First-principles data

LDA gives hexagonal ordered W0.5Mo0.5N in P63/mmc an average DOS within approximately ±0.2 eV of the Fermi level of 0.362 states/eV per atom.
rev-vdW-DF2 gives rhombohedral PbSiCSn in R3m (at p = 3 GPa) an average DOS within approximately ±0.2 eV of the Fermi level of 0.305 states/eV per atom.
As measured, Ni0.5Pt0.5 (alloy, Fm-3m) has an ordered moment of 0.28 μB (for Ni, magnetic diffuse neutron scattering). PBEsol gives monoclinic NiPt in P2 an average DOS within approximately ±0.2 eV of the Fermi level of 1.608 states/eV per atom, a spin polarization near the Fermi level of -60.05 % and a largest local magnetic moment (spin contribution) of 0.826 μB.
LDA predicts that orthorhombic ScVGe4 in F222 (under biaxial strain of -0.5% in the (010) plane) has an average DOS within approximately ±0.2 eV of the Fermi level of 0.447 states/eV per atom.
revPBE predicts that a freestanding sheet of FeBi2Se4 (under an in-plane biaxial strain of +6%) has an average DOS within approximately ±0.2 eV of the Fermi level of 0.572 states/eV per atom, a spin polarization near the Fermi level of -86.35 % and a largest local magnetic moment (spin contribution) of 3.325 μB.
LDA gives SnMoS2Se2 in P3m1 (+0.8% biaxial strain in the (0001) plane) an average DOS within approximately ±0.2 eV of the Fermi level of 0.264 states/eV per atom, a strain energy of 1.025 meV per atom and a direction-averaged in-plane stress σip (positive for tension) of 1.220 GPa.
r²SCAN gives A15 Mo3Ga an average DOS within approximately ±0.2 eV of the Fermi level of 0.443 states/eV per atom.
PBEsol gives monoclinic NiRu3Al3 in Cm (lattice parameters set to NiCu3Al3 values) an average DOS within approximately ±0.2 eV of the Fermi level of 0.683 states/eV per atom.